At the HSE06+D3 level, hexagonal BCl3 in P63/m, hexagonal (at 3 GPa) shows a volume of 21.7 Å3/atom. When BCl3 (P63/m) at ambient pressure is measured, the volume is 26.21 Å³/atom (diffraction).
According to PET-MAD-S 1.6 (machine-learned potential), orthorhombic Rh2Ni2Mg3In in Fmmm, orthorhombic has a volume of 14.6 Å3/atom.
According to BEEF-vdW, W4Si3Ge5 in Imm2 (at 15 GPa) has a volume of 13.8 Å3/atom.
At the GGA-PBEsol level, A15 Zr3Au in Pm-3n shows a volume of 20.2 Å3/atom. As measured, it has a volume of 20.64 Å³/atom (diffraction).
At the SevenNet-0 (machine-learned potential) level, orthorhombic HfNb4Mo in Amm2, orthorhombic shows a volume of 18.3 Å3/atom.
According to MS2, AlB2-type VB2 in P6/mmm, hexagonal has a volume of 7.8 Å3/atom. When it is measured, the volume is 7.82 Å³/atom (diffraction).
At the vdW-DF3-opt1 level, tetragonal ZrAgGa2 in P4/mmm, tetragonal (at 4.5 GPa) shows a volume of 16.6 Å3/atom.
At the r2SCAN+rVV10 level, MnAg2SnTe4 in I-42m shows a volume of 32.4 Å3/atom.
According to GGA-PBEsol, NiAs-type TiSe (-1% biaxial strain in the (11-20) plane) has a volume of 16.3 Å3/atom. Experiment gives unstrained TiSe (P63/mmc) a volume of 17.06 Å³/atom (diffraction).
According to MACE-MPA-0 (machine-learned potential), trigonal BaMgAu2Zn2 in P-3m1, trigonal has a volume of 23.1 Å3/atom.
At the r2SCAN meta-GGA level, BaCaGa4O8 in Imm2 (at 20 GPa) shows a volume of 12.0 Å3/atom. As measured, BaCaGa4O8 (Imm2) at ambient pressure has a volume of 14.01 Å³/atom (293 K, diffraction).
According to TM, trigonal Al3Co2 in P-3m1, trigonal has a volume of 13.2 Å3/atom.
According to r2SCAN meta-GGA, cubic Mg3FeO4 in Pm-3m, cubic (remark: not the ground state) has a volume of 9.5 Å3/atom.
According to HSE06+D3(BJ), triclinic PtSe2I6 in P-1, triclinic has a volume of 34.1 Å3/atom.
According to WC, elpasolite K2LiAlH6 (+0.8% biaxial strain in the (001) plane) has a volume of 11.6 Å3/atom.
According to mBEEF, tetragonal ordered W0.625Mo0.375 in P-4m2, tetragonal has a volume of 15.6 Å3/atom.
According to MACE-MPA-0 (machine-learned potential), monoclinic ordered MgSiP0.5Sb0.5As in C2, monoclinic (+3% biaxial strain in the (001) plane) has a volume of 25.4 Å3/atom.
According to HSE06 hybrid DFT, oP10-CrB4 has a volume of 7.2 Å3/atom. Experimentally, CrB4 (Immm) has a volume of 7.48 Å³/atom (293 K, diffraction).
According to r2SCAN meta-GGA, Hg3In3As2PSe3 in Cm has a volume of 28.4 Å3/atom.
At the r2SCAN+SOC level, triclinic MgSc2SeSTe2 in P1, triclinic shows a volume of 32.6 Å3/atom.
At the optB88-vdW level, MoVIr2 in P4/mmm shows a volume of 14.5 Å3/atom.
At the DFT-LDA level, rhombohedral ordered Sc0.5Al0.5N in R3m, rhombohedral (+1% biaxial strain in the (0001) plane) shows a volume of 12.2 Å3/atom.
At the GGA-PBEsol level, rhombohedral InAlO3 in R3c, rhombohedral shows a volume of 10.2 Å3/atom.
At the DFT-LDA level, triclinic Cu2TlAlOSe3 in P1, triclinic shows a volume of 19.6 Å3/atom.
According to GGA-PBEsol, MgRh2PtB in P4/mmm has a volume of 13.6 Å3/atom.
At the AM05 level, orthorhombic NbNiIrPt in Pmmm, orthorhombic shows a volume of 14.1 Å3/atom.
According to rVV10, tetragonal VF5 in P4/n, tetragonal (at 6 GPa) has a volume of 11.1 Å3/atom. When VF5 (Pnma) at ambient pressure is measured, the volume is 14.16 Å³/atom (diffraction).
At the MS-PBEl level, tetragonal BaMgAl3 in I-4m2, tetragonal (+1% uniaxial strain along [100]) shows a volume of 25.5 Å3/atom.
According to DFT-LDA, Pb4CdSTe4 in R-3m has a volume of 29.3 Å3/atom.
At the r2SCAN+rVV10 level, tetragonal Sc2Zr2FeRuCo2 in I4mm, tetragonal (+1.2% biaxial strain in the (001) plane) shows a volume of 16.0 Å3/atom.
According to GFN1-xTB (tight binding), orthorhombic CSi2 in Imm2, orthorhombic has a volume of 14.3 Å3/atom.
According to MS-PBEl, tetragonal Na3H2At in I4/mmm, tetragonal (-2% biaxial strain in the (001) plane) has a volume of 21.5 Å3/atom.